| formula | symmetry | system | theory | remark | result | experiment |
|---|---|---|---|---|---|---|
| Sr2Mo4SiGe3C2 | I4mm, No. 107 | - | r²SCAN+SOC | - | average volume per atom 17 A^3/atom | - |
| Ag2Te2Se | C2/m | +2.4% shear strain between [100] and [010] | DFT-HSE06 | - | average DOS within approximately ±0.2 eV of the Fermi level 0.358 states/eV per atom; strain-induced change in total energy 0.286 meV per atom; shear stress τ 0.152 GPa | - |
| ZrAgIn | Cmcm, No. 63 | - | DFT-PBEsol | - | average DOS within approximately ±0.4 eV of the Fermi level 0.664 states/eV per atom | - |
| MgCuZn2 | I-4m2, No. 119 | - | SOGGA11 | - | calculated bandgap energy 0.0 eV | - |
| BaCaSbBr | R-3m, No. 166 | - | DFT-PBEsol | - | CBM effective mass 0.64 m₀ | - |
| TaNiSi4 | R-3m, No. 166 | - | DFT-HSE06 | doubtful: it includes the strain energy of another functional's geometry | formation enthalpy -0.2 eV atom⁻¹ | - |
| W2Ru3Ir3 | Amm2, No. 38 | - | DFT-r2SCAN | - | λep 0.264; electron MFP at 300 K 13.07 nm | - |
| MgSO4 | Cmcm | - | DFT-r2SCAN | - | unit-cell parameter a 5.171 angstrom; length of lattice vector b 7.875 angstrom; unit cell dimension c 6.426 angstrom; ρ_calc 3.055 g cm⁻³; mean distance to the closest neighbouring atom 1.558 angstrom; minimum first-shell distance around S 1.451 angstrom | a = 5.169, b = 7.868, c = 6.467 Å (4 K, diffraction, on the paper's own axes), density 2.93 g/cm³ |
| BaCaAsF | P4/nmm | - | DFT-PBEsol | - | calculated bandgap energy 1.4 eV | - |
| KHClI | Pm, No. 6 | - | r²SCAN+SOC | doubtful | directionally averaged hole effective mass (harmonic mean) 1.344 m₀ | - |
| TaZrMn4 | F-43m, No. 216 | - | DFT-r2SCAN | doubtful | B0 180 GPa | - |
| Rh3Au | Pm-3m, No. 221 | - | DFT-PBEsol | - | average volume per atom 14 A^3/atom | - |
| TiNiPd2 | F222, No. 22 | - | DFT-r2SCAN | - | average DOS within approximately ±0.4 eV of the Fermi level 0.702 states/eV per atom; highest Γ-point phonon frequency of the simulation cell 227.6 cm-1; mixing enthalpy with respect to I4/mmm TiPd3 and I4/mmm TiNi3 40.09 meV per atom | - |
| BaSrNBr | R3m | - | DFT-r2SCAN | doubtful | directionally averaged hole effective mass (harmonic mean) 7.653 m₀ | - |
| Re3S4SeTe | Cm, No. 8 | - | DFT (LDA) | - | average DOS within approximately ±0.4 eV of the Fermi level 0.440 states/eV per atom | - |
| K2CaH3F | Immm, No. 71 | biaxially strained by -0.5% in the (001) plane | PET-MAD-S 1.6 (machine-learned potential) | - | strain-induced change in total energy 0.230 meV per atom; mean in-plane stress σ∥ (positive = tensile) -0.371 GPa | - |
| Fe2Co | Fd-3m, No. 227 | - | PBEsol+DMFT | - | largest persistent d-electron local moment in the paramagnet 1.383 μB; maximum instantaneous local moment of a d shell 2.141 μB; quasiparticle mass renormalisation 3.330 | - |
| Ca2Si3 | Immm, No. 71 | - | DFT-r2SCAN | - | λep 0.791; electron MFP at 300 K 4.499 nm | - |
| V6CuPd | Pm-3, No. 200 | - | SevenNet-0 (machine-learned potential) | - | average volume per atom 14 A^3/atom | - |
| Mo4AlSiN2 | P-6m2, No. 187 | lattice fixed to that of Ti4AlSiN2 | v2-sregTM | - | average DOS within approximately ±0.2 eV of the Fermi level 0.977 states/eV per atom | - |
| GaCl2I | C2/m | at 6 GPa | DFT (LDA) | - | lowest zone-center optical phonon frequency (negative if imaginary) -43.09 cm-1 | - |
| Y2ScInN4 | Cmmm | -1% uniaxial strain along [010] | DFT-r2SCAN | - | unit-cell parameter a 6.722 angstrom; length of lattice vector b 9.434 angstrom; unit cell dimension c 3.381 angstrom; ρ_calc 6.098 g cm⁻³; mean distance to the closest neighbouring atom 2.330 angstrom; minimum first-shell distance around In 2.423 angstrom | - |
| AlZn | Cm, No. 8 | lattice fixed to that of AlCu | DFT-r2SCAN | - | average DOS within approximately ±0.2 eV of the Fermi level 0.316 states/eV per atom; intraband plasma frequency ωp (isotropic average) 11.23 eV; mean ρ0 × λ over crystal directions 5.588 10⁻¹⁶ Ω m² | - |
| MgZr2Al | I4/mmm, No. 139 | - | r²SCAN+SOC | - | formation enthalpy -0.2 eV atom⁻¹ | - |